r2SCAN+rVV10 run on PdIn2Se4 in P-1 finished: ρ_calc = 6.60 g/cm³, energy above the convex hull of competing phases = 94 meV atom⁻¹, cohesive energy = 3.43 eV per atom, DOS at the Fermi level = 0.21 per eV per atom
DFT-r2SCAN run on RhRuV2As2 in P-4m2 finished: ρ_calc = 7.91 g/cm³, energy above the convex hull of competing phases = 67 meV atom⁻¹, cohesive energy = 4.94 eV per atom, DOS at the Fermi level = 0.48 per eV per atom
DFT-r2SCAN run on beryllium nitride in Ia-3d finished: atomic volume = 6.6 Å3/atom [experiment: Be3N2 (Ia-3): volume 6.75 Å³/atom (diffraction)]
r2SCAN+U+rVV10 run on TaCuO3 in R-3c finished: formation enthalpy = -2.35 eV per atom
DFT-r2SCAN run on germanium(IV) nitride in P31c finished: shear modulus μ = 99 GPa, tensile modulus = 253 GPa [experiment: Ge3N4 (γ, spinel, Fd-3m): shear modulus 141 GPa (nanoindentation)]
r2SCAN+rVV10 run on In2GeS5 in C2/m finished: formation enthalpy = -0.62 eV per atom
DFT-r2SCAN run on Ni2Co3Fe5 in R-3m finished: ρ_calc = 8.32 g/cm³, energy above the convex hull of competing phases = 73 meV atom⁻¹, cohesive energy = 4.79 eV per atom, DOS at the Fermi level = 1.21 per eV per atom
DFT-r2SCAN run on (010)-oriented Pd5NiB surface in Cm finished: surface energy = 1.66 J m-2
DFT-r2SCAN run on In3YN4 in Pbam finished: net spin moment = 0.00 Bohr magnetons per atom
DFT-r2SCAN run on WAl2N4 in P63/mmc finished: formation enthalpy = -0.87 eV per atom
r2SCAN+rVV10 run on aluminum monoselenide in P63/mmc, no spin finished: computed smallest direct band-gap energy Eg,dir = 2.66 eV
r2SCAN+U run on NiTl2GeO5 in P21 finished: ρ_calc = 8.01 g/cm³, energy above the convex hull of competing phases = 53 meV atom⁻¹
r2SCAN+rVV10 run on silicon diselenide in I-42d finished: formation enthalpy = -0.50 eV per atom [experiment: SiSe2 (Ibam): formation enthalpy -180 kJ/mol (298 K, thermochemical tables)]
r2SCAN+rVV10 run on MnMoSb2 in P63/m finished: atomic volume = 25.9 Å3/atom
DFT-r2SCAN run on Ta2Hf2MgC2 in P63/mmc finished: net spin moment = 0.00 Bohr magnetons per atom
DFT-r2SCAN run on Pt2Au2IrO5 in Pm finished: energy above the convex hull of competing phases = 50 meV atom⁻¹, DOS at the Fermi level = 0.28 per eV per atom
DFT-r2SCAN run on Ti7Co5N6 in P4/mmm finished: ρ_calc = 6.35 g/cm³, energy above the convex hull of competing phases = 68 meV atom⁻¹, cohesive energy = 6.01 eV per atom, DOS at the Fermi level = 0.30 per eV per atom
DFT-PBEsol run on (111)-oriented dichromium phosphide surface in Pnma finished: surface energy = 2.20 J m-2
DFT-r2SCAN run on Ta4V13W2CrB16 in I4/m finished: ρ_calc = 8.87 g/cm³, energy above the convex hull of competing phases = 93 meV atom⁻¹, cohesive energy = 6.60 eV per atom, DOS at the Fermi level = 0.34 per eV per atom
r2SCAN+U run on Nb2TiO5 in P1 (remark: the magnetic order is undecided) finished: net spin moment = 0.06 Bohr magnetons per atom
DFT-r2SCAN run on AuV2Ge in P-1 finished: ρ_calc = 10.29 g/cm³, energy above the convex hull of competing phases = 44 meV atom⁻¹, cohesive energy = 4.44 eV per atom, DOS at the Fermi level = 0.43 per eV per atom
DFT-r2SCAN run on Re9Ge in Amm2 finished: formation enthalpy = 0.05 eV per atom
DFT-r2SCAN run on (001)-oriented GaZnCuS3 surface in P21 finished: surface energy = 0.48 J m-2
r2SCAN+rVV10 run on MoSn3As6 in R-3m finished: maximum atomic magnetic moment μ_max = 1.80 μ_B, magnetization = 0.00 T, abs(P(EF)) = 0.00 %, energetic preference for ferromagnetism over the lowest-lying alternative ordering = -53 meV per magnetic atom
GW (G0W0@r2SCAN) run on RhN3O9 in R-3c finished: computed band gap Eg = 3.95 eV
r2SCAN+rVV10 run on Sn2O in C222 finished: net spin moment = 0.00 Bohr magnetons per atom
r2SCAN+U+rVV10 run on WSnCoO6 in P2/c finished: maximum atomic magnetic moment μ_max = 2.62 μ_B, magnetization = 0.00 T, energetic preference for ferromagnetism over the lowest-lying alternative ordering = -4 meV per magnetic atom
DFT-r2SCAN run on Ru4C in R-3m, no spin finished: atomic volume = 12.1 Å3/atom
DFT-r2SCAN run on MnZrLuB6 in Pmma finished: atomic volume = 9.6 Å3/atom
DFT-r2SCAN run on Sr4C3 in P4/mmm finished: formation enthalpy = 0.10 eV per atom
DFT-r2SCAN run on YMg3AsP2 in P63mc finished: computed band gap Eg = 1.11 eV
r2SCAN+rVV10 run on Bi2GeSe5 in P21/m finished: ρ_calc = 6.57 g/cm³, energy above the convex hull of competing phases = 40 meV atom⁻¹, cohesive energy = 3.18 eV per atom, DOS at the Fermi level = 0.02 per eV per atom